First-principles data

Mg3RhPt2 (space group P-3m1); PBEsol; density of states within about 0.4 eV of the Fermi level 0.244 states/eV per atom; shear modulus (Hill average) 65.58 GPa; Young's modulus (Hill average) 169.2 GPa; elastic constant C11 235.7 GPa; elastic constant C12 91.61 GPa; elastic constant C13 75.06 GPa
orthorhombic GdNiO3 (100) surface, thickness t = 5.5 Å; PBEsol; ionization potential 5.59 eV
HfAg4Zn5 (space group P4/mmm), (110) surface, 6.5 Å film; HSE06; work function 4.29 eV
Ba2CuZn7 (space group P-4m2); PET-MAD-S 1.6 (machine-learned potential) (remark: doubtful: it relaxed to a cell whose proportions differ from the given one's by over 8%); bulk modulus 45 GPa
CaCoGa4 (space group P21/m, no. 11), neutral native Ca interstitial, 24-site supercell; r²SCAN+rVV10; density of states within about 0.4 eV of the Fermi level 0.395 states/eV per atom
Ag3SbF12 (space group P-1, no. 2), neutral vacancy on the F sublattice (site 1 of 6), 32-site supercell; r²SCAN+D3(BJ); calculated widest gap near the Fermi level 1.403 eV; calculated gap between filled and empty levels 0.374 eV
InTe (space group Fm-3m, no. 225), substitutional Sr on the In site, 1 out of 16; PET-OMat-S (machine-learned potential); substitution energy -2.09 eV
Cs3H2F (space group I4/mmm), O substituting for F, 1 in 5; r2SCAN; net spin moment of the cell 0.997 μB; largest spin moment on one atom 0.711 μB
CaZr2Ir2 (space group Fmmm); r2SCAN (remark: doubtful); volume 22.5 Å³/atom
L12-ordered CoPt3, substitutional Ta on the Co site, 1 out of 8; HSE06 (remark: doubtful); net spin moment of the cell 24.24 μB
Nb2MoSi (space group P42/mmc, no. 131); r2SCAN; density 8.128 g/cm³; mean distance to the nearest neighbour 2.577 Å; lattice constant a 5.014 Å; lattice constant c 5.036 Å; mean distance from Nb to its 14 nearest neighbours 2.919 Å
RaAg2SnSe4 (100) surface (space group I222, no. 23), thickness t = 10.5 Å; HISS (remark: doubtful: it includes the strain energy of another functional's geometry); surface energy 0.35 J/m2
CdClI, isolated sheet; LDA; ionization potential 6.29 eV
CaGa2SiN4 (space group I-42m, no. 121), neutral native N interstitial, 32-atom cell, μi = μi(pure element); HSE06; formation energy 3.83 eV
InAlB2N4 (space group Pmm2, no. 25), neutral vacancy on the Al sublattice, 32-site supercell; WC; net spin moment of the cell 1 μB; largest spin moment on one atom 0.380 μB
Sr2TiO3F2 (space group P4/nmm), V substituting for Ti, 25% V; M05-2X (remark: doubtful: the step to a band edge, which was taken from another method's bands, may not hold here); calculated widest gap near the Fermi level 7.123 eV; calculated gap between filled and empty levels 7.123 eV [experiment: undoped Sr2TiO3F2 (P4/nmm): band gap = 3.36 eV (powder, 295 K, diffuse reflectance)]